Computed values

ordered GeS0.5Se0.5 (space group P21/m); HSE06@PBE; calculated direct band gap 1.683 eV; vs experimental value: GeS0.5Se0.5 (alloy, Pnma): smallest direct gap = 1.38 eV (polarised absorption and photoreflectance)